{"formula": "Au₂Ga₂Te₃Se", "sg": "C2", "case": "-3.6% biaxial strain in the (001) plane", "xc": "r2SCAN", "a [Å]": 12.96, "b-axis length [Å]": 5.971, "unit-cell parameter c [Å]": 6.382, "ρ [g/cm3]": 7.466, "mean NN distance [Å]": 2.547, "shortest Te–neighbor distance in the first coordination shell [Å]": 2.601}
{"formula": "Ga3Al2As3P2", "sg": "Cm", "xc": "HSE06", "a [Å]": 20.56, "b-axis length [Å]": 3.957, "unit-cell parameter c [Å]": 5.596, "ρ [g/cm3]": 4.168, "mean NN distance [Å]": 2.398, "β angle of the conventional unit cell [deg]": 105.8}
{"formula": "barium hexafluoroplumbate(IV)", "sg": "R-3", "xc": "r2SCAN", "a [Å]": 7.448, "unit-cell parameter c [Å]": 7.518, "ρ [g/cm3]": 6.324, "mean NN distance [Å]": 2.169, "shortest Ba–neighbor distance in the first coordination shell [Å]": 2.803, "longest Ba bond length in the first coordination shell [Å]": 2.908}
{"formula": "GaB₂N₂P", "sg": "I-4m2", "case": "-1% biaxial strain in the (110) plane", "xc": "r2SCAN", "a [Å]": 2.986, "unit-cell parameter c [Å]": 12.81, "ρ [g/cm3]": 4.373, "mean NN distance [Å]": 1.775, "shortest B–neighbor distance in the first coordination shell [Å]": 1.709, "longest B bond length in the first coordination shell [Å]": 1.899}
{"formula": "HfNiP", "sg": "P-6m2", "xc": "PBEsol", "a [Å]": 3.721, "unit-cell parameter c [Å]": 3.528, "ρ [g/cm3]": 10.53, "mean NN distance [Å]": 2.359}
{"formula": "digallium tritelluride", "sg": "I4₁md", "xc": "r2SCAN", "a [Å]": 7.747, "unit-cell parameter c [Å]": 11.91, "ρ [g/cm3]": 4.853, "mean NN distance [Å]": 2.603, "shortest Te–neighbor distance in the first coordination shell [Å]": 2.584, "longest Te bond length in the first coordination shell [Å]": 2.683, "measured": "Ga2Te3 (sphalerite, F-43m): density = 5.75 g/cm³"}
{"formula": "WPd₃", "sg": "I4/mmm", "case": "at 2.5 GPa", "xc": "r2SCAN", "a [Å]": 3.836, "unit-cell parameter c [Å]": 7.951, "ρ [g/cm3]": 14.28, "mean NN distance [Å]": 2.712, "shortest W–neighbor distance in the first coordination shell [Å]": 2.712, "longest W bond length in the first coordination shell [Å]": 2.762}
{"formula": "Ga₂BP₃", "sg": "P3m1", "xc": "r2SCAN", "a [Å]": 3.647, "unit-cell parameter c [Å]": 9.030, "ρ [g/cm3]": 3.882, "mean NN distance [Å]": 2.162, "shortest P–neighbor distance in the first coordination shell [Å]": 1.960, "longest P bond length in the first coordination shell [Å]": 2.348}
{"formula": "Ba₂CuZn", "sg": "R3m", "case": "at 4.5 GPa", "xc": "r2SCAN", "a [Å]": 4.479, "unit-cell parameter c [Å]": 19.16, "ρ [g/cm3]": 6.038, "mean NN distance [Å]": 2.898, "shortest Zn–neighbor distance in the first coordination shell [Å]": 2.586, "longest Zn bond length in the first coordination shell [Å]": 2.586}
{"formula": "MgCd₄S₂Se₃", "sg": "R3m", "case": "-4.5% uniaxial strain along [0001]", "xc": "r2SCAN", "a [Å]": 4.291, "unit-cell parameter c [Å]": 49.67, "ρ [g/cm3]": 4.873, "mean NN distance [Å]": 2.558, "shortest Mg–neighbor distance in the first coordination shell [Å]": 2.534, "longest Mg bond length in the first coordination shell [Å]": 2.538}
{"formula": "SrCaZnAs₂", "sg": "Cmc2₁", "xc": "r2SCAN", "a [Å]": 4.272, "b-axis length [Å]": 16.62, "unit-cell parameter c [Å]": 7.063, "ρ [g/cm3]": 4.541, "mean NN distance [Å]": 2.746, "mean interatomic distance between arsenic and its 2 nearest neighbouring atoms [Å]": 2.601}
{"formula": "AlSiP", "sg": "P3m1", "case": "-1.5% uniaxial strain along [0001]", "xc": "r2SCAN", "a [Å]": 3.871, "unit-cell parameter c [Å]": 9.377, "ρ [g/cm3]": 2.348, "mean NN distance [Å]": 2.323, "shortest Al–neighbor distance in the first coordination shell [Å]": 2.331, "longest Al bond length in the first coordination shell [Å]": 2.448}
{"formula": "Ag2Sc2S3Se", "sg": "C2", "case": "+1% biaxial strain in the (001) plane", "xc": "r2SCAN", "a [Å]": 13.20, "b-axis length [Å]": 5.920, "unit-cell parameter c [Å]": 5.737, "ρ [g/cm3]": 3.977, "mean NN distance [Å]": 2.492, "shortest Se–neighbor distance in the first coordination shell [Å]": 2.569}
{"formula": "TiPt₂Se₆", "sg": "P-3m1", "case": "at 6 GPa", "xc": "r2SCAN+D3(BJ)", "a [Å]": 3.631, "unit-cell parameter c [Å]": 15.24, "ρ [g/cm3]": 8.700, "mean NN distance [Å]": 2.500, "shortest Se–neighbor distance in the first coordination shell [Å]": 2.472, "longest Se bond length in the first coordination shell [Å]": 2.552}
{"formula": "magnesium aluminum oxide", "sg": "Cmcm", "case": "+1.5% uniaxial strain along [100]", "xc": "r2SCAN", "a [Å]": 2.817, "b-axis length [Å]": 9.165, "unit-cell parameter c [Å]": 9.344, "ρ [g/cm3]": 3.917, "mean NN distance [Å]": 1.905, "shortest O–neighbor distance in the first coordination shell [Å]": 1.835, "measured": "MgAl2O4 (Cmcm): a = 2.798, b = 9.253, c = 9.446 Å (single crystal, single-crystal X-ray diffraction, on the paper's own axes); unstrained MgAl2O4 (Fd-3m): density = 3.6 g/cm³"}
{"formula": "dilithium peroxide", "sg": "C2/m", "xc": "PBEsol", "a [Å]": 5.641, "b-axis length [Å]": 3.493, "unit-cell parameter c [Å]": 3.889, "ρ [g/cm3]": 2.158, "mean NN distance [Å]": 1.732, "β angle of the conventional unit cell [deg]": 112.9, "measured": "LiO (P63/mmc): density = 2.31 g/cm³"}
{"formula": "Ti₄MoWAl₆", "sg": "C2/m", "case": "-0.8% uniaxial strain along [010]", "xc": "r2SCAN", "a [Å]": 8.077, "b-axis length [Å]": 8.341, "unit-cell parameter c [Å]": 5.904, "ρ [g/cm3]": 5.625, "mean NN distance [Å]": 2.710, "shortest W–neighbor distance in the first coordination shell [Å]": 2.698}
{"formula": "LaAgHgGa2", "sg": "F222", "xc": "r2SCAN", "a [Å]": 6.309, "b-axis length [Å]": 6.326, "unit-cell parameter c [Å]": 10.88, "ρ [g/cm3]": 8.976, "mean NN distance [Å]": 2.730, "mean interatomic distance between mercury and its 4 nearest neighbouring atoms [Å]": 2.689}
{"formula": "ZrTiPd", "sg": "P4/nmm", "case": "-1.6% biaxial strain in the (001) plane", "xc": "r2SCAN", "a [Å]": 3.144, "unit-cell parameter c [Å]": 10.87, "ρ [g/cm3]": 7.588, "mean NN distance [Å]": 2.781, "shortest Zr–neighbor distance in the first coordination shell [Å]": 2.952, "longest Zr bond length in the first coordination shell [Å]": 3.468}
{"formula": "InGa₂AlP₄", "sg": "P-42m", "case": "+1% biaxial strain in the (001) plane", "xc": "r2SCAN", "a [Å]": 5.617, "unit-cell parameter c [Å]": 5.529, "ρ [g/cm3]": 3.857, "mean NN distance [Å]": 2.403, "shortest In–neighbor distance in the first coordination shell [Å]": 2.519, "longest In bond length in the first coordination shell [Å]": 2.519}
{"formula": "Ca₂RhPdZn", "sg": "Cm", "xc": "r2SCAN", "a [Å]": 7.077, "b-axis length [Å]": 8.653, "unit-cell parameter c [Å]": 4.138, "ρ [g/cm3]": 5.723, "mean NN distance [Å]": 2.716, "mean interatomic distance between palladium and its 10 nearest neighbouring atoms [Å]": 2.906}
{"formula": "GeSiCSn", "sg": "P3m1", "xc": "r2SCAN", "a [Å]": 3.715, "unit-cell parameter c [Å]": 6.182, "ρ [g/cm3]": 5.201, "mean NN distance [Å]": 2.102, "shortest Si–neighbor distance in the first coordination shell [Å]": 1.906, "longest Si bond length in the first coordination shell [Å]": 1.906}
{"formula": "Ta₃AlC₂ MAX phase", "xc": "r2SCAN", "a [Å]": 3.087, "unit-cell parameter c [Å]": 19.20, "ρ [g/cm3]": 12.45, "mean NN distance [Å]": 2.301, "shortest Ta–neighbor distance in the first coordination shell [Å]": 2.187, "longest Ta bond length in the first coordination shell [Å]": 2.212, "measured": "a = 3.09, c = 19.135 Å (293 K, diffraction), density = 12.2 g/cm³ (theoretical density from lattice parameters)"}
{"formula": "CdInAsS", "sg": "R3m", "case": "-0.75% uniaxial strain along [0001]", "xc": "HSE06", "a [Å]": 4.261, "unit-cell parameter c [Å]": 20.59, "ρ [g/cm3]": 5.141, "mean NN distance [Å]": 2.567, "shortest As–neighbor distance in the first coordination shell [Å]": 2.601, "longest As bond length in the first coordination shell [Å]": 2.623}
{"formula": "In₂Al₂N₃As", "sg": "Pmm2", "xc": "r2SCAN", "a [Å]": 3.417, "b-axis length [Å]": 3.585, "unit-cell parameter c [Å]": 10.02, "ρ [g/cm3]": 5.421, "mean NN distance [Å]": 2.060}
{"formula": "strontium orthogermanate", "sg": "I4/mmm", "case": "-1% biaxial strain in the (001) plane", "xc": "r2SCAN", "a [Å]": 3.797, "unit-cell parameter c [Å]": 12.43, "ρ [g/cm3]": 5.778, "mean NN distance [Å]": 2.075, "shortest Ge–neighbor distance in the first coordination shell [Å]": 1.898, "longest Ge bond length in the first coordination shell [Å]": 1.910}
{"formula": "MgCdTe₂", "sg": "I-42d", "xc": "r2SCAN", "a [Å]": 6.505, "unit-cell parameter c [Å]": 13.04, "ρ [g/cm3]": 4.717, "mean NN distance [Å]": 2.807}
{"formula": "cubic titanium(IV) sulfide", "sg": "Fd-3m", "xc": "r2SCAN", "a [Å]": 9.809, "ρ [g/cm3]": 3.152, "mean NN distance [Å]": 2.427, "measured": "TiS2 (P-3m1): density = 3.28 g/cm³"}
{"formula": "Rh5Cd", "sg": "P4/mmm", "xc": "r2SCAN", "a [Å]": 2.738, "unit-cell parameter c [Å]": 11.64, "ρ [g/cm3]": 11.93, "mean NN distance [Å]": 2.672, "mean interatomic distance between cadmium and its 12 nearest neighbouring atoms [Å]": 2.830}
{"formula": "TaNb₂S₂Se₄", "sg": "P3m1", "xc": "r2SCAN+rVV10", "a [Å]": 3.448, "unit-cell parameter c [Å]": 18.58, "ρ [g/cm3]": 6.482, "mean NN distance [Å]": 2.544}
{"formula": "magnesium carbodiimide", "sg": "P6₃/mmc", "case": "-1.2% uniaxial strain along [1-100]", "xc": "HSE06", "a [Å]": 3.242, "unit-cell parameter c [Å]": 9.419, "ρ [g/cm3]": 2.474, "mean NN distance [Å]": 1.462, "shortest N–neighbor distance in the first coordination shell [Å]": 1.221, "longest N bond length in the first coordination shell [Å]": 1.221}
{"formula": "In₃AlP₃Sb", "sg": "R3m", "xc": "r2SCAN", "a [Å]": 4.203, "unit-cell parameter c [Å]": 41.63, "ρ [g/cm3]": 4.584, "mean NN distance [Å]": 2.555, "shortest Sb–neighbor distance in the first coordination shell [Å]": 2.650, "longest Sb bond length in the first coordination shell [Å]": 2.717}